Computed values

| Crystal | Symmetry | System | lab value | Theory | Remark | Result |
|---|---|---|---|---|---|---|
| AlBN2 | P3m1 | -2.25% uniaxial strain along [1-100] | - | PET-OMat-S (machine-learned potential) | - | volume 8.3 Å³ per atom |
| Ti | P6/mmm | - | - | r²SCAN | - | resistivity times mean free path, ρλ (in the basal plane) 18.62 10⁻¹⁶ Ω m²; resistivity times mean free path, ρλ (along c) 19.42 10⁻¹⁶ Ω m² |
| delta-TiH2 | Fm-3m | at 6 GPa | TiH2 (Fm-3m) at ambient pressure: band gap = 0 eV (metallic, no gap) | GGA-PBEsol | - | computed band gap 0.00 eV |
| rocksalt sodium bromide | #225 | - | volume = 26.64 Å³/atom (diffraction) | GGA-PBE | - | volume 27.6 Å³ per atom |
| GaB₃As₄ | #215 | - | - | DFT-LDA | - | energy of mixing from GaAs and BAs in the F-43m structure 183.4 meV/atom |
| L12 Pd₃Ti | - | +0.8% uniaxial strain along [001] | - | r²SCAN | doubtful | density of states within about 0.2 eV of the Fermi level 0.327 states/eV per atom |
| rocksalt lithium bromide | #225 | - | Poisson's ratio = 0.256 (298 K, isotropic value quoted from compiled elastic data), longitudinal speed of sound = 3.621 km/s (isotropic speed), transverse speed of sound = 2.059 km/s (rock salt, 300 K, Hill average of single-crystal elastic constants, ultrasonic pulse), Debye temperature = 250.6 K (rock salt, 295 K, from elastic constants, Hill average of room-temperature elastic constants) | GGA-PBE | - | Poisson's ratio (Hill average) 0.240; longitudinal speed of sound in a polycrystal 3.716 km/s; transverse speed of sound in a polycrystal 2.175 km/s; elastic Debye temperature 260.8 K |
| GaAl2P2Sb | P3m1 | +1% uniaxial strain along [0001] | - | GGA-PBEsol | - | lowest optical phonon at the zone centre (negative if imaginary) 57.72 cm⁻¹ |
| HfMoC | R3m | - | - | PET-OMAD-S (machine-learned potential) | - | energy of formation -0.45 eV per atom |
| MoGe | #187 | - | - | r²SCAN | - | resistivity from phonons at 300 K (in the basal plane) 21.69 μΩ cm; resistivity from phonons at 300 K (along c) 9.285 μΩ cm; electron-phonon coupling constant λ 0.177; electrons' mean free path at 300 K 14.03 nm |
| TiSi₂C₃ | #156 | +0.75% biaxial strain in the (0001) plane | - | HSE | - | computed band gap 2.13 eV |
| clausthalite (lead selenide) | - | +3% uniaxial strain along [001] | unstrained PbSe (NaCl type, Fm-3m): electron mass = 0.3 m_e (300 K, density-of-states) | WC | - | mean electron mass 0.12 electron masses |
| NbTaN | #129 | - | - | PET-OMAD-S (machine-learned potential) | without LO-TO splitting | top optical phonon 585 cm⁻¹ |
| Li4SeS | P4/mmm | - | - | HSE06+D3(BJ) | - | computed band gap 3.86 eV |
| ZrGeC₂ | #156 | - | - | HSE | - | computed smallest direct gap 2.005 eV |
| rock-salt BaTe | Fm-3m | +0.75% uniaxial strain along [110] | - | GGA-PBEsol | doubtful | mean electron mass 0.35 electron masses |
| rocksalt lithium chloride | #225 | - | - | GGA-PBE | - | mean electron mass 0.47 electron masses |
| layered RhLiO₂ | - | -2% biaxial strain in the (0001) plane | - | HSE06@PBE | - | computed band gap 3.33 eV |
| NiTiSi | #216 | - | - | DFT-LDA | - | mean electron mass 0.85 electron masses |
| Zn₄SeS₃ | #215 | - | - | GGA-PBEsol | - | transverse speed of sound in a polycrystal 2.709 km/s; elastic Debye temperature 332.2 K |
| WZ indium phosphide | - | - | InP (P63mc): band gap = 1.42 eV (nanostructure, 300 K, photoluminescence) | HSE | - | computed smallest direct gap 1.563 eV |
| B2AsSb | R3m | at 2 GPa | - | GGA-PBE | - | mean electron mass 0.30 electron masses |
| aluminium phosphate | #82 | at 12 GPa | AlPO4 (P3121) at ambient pressure: volume = 12.86 Å³/atom (diffraction) | GGA-PBEsol | - | volume 10.6 Å³ per atom |
| IrNi | P-3m1 | - | - | GGA-PBEsol | - | energy of formation 0.10 eV per atom |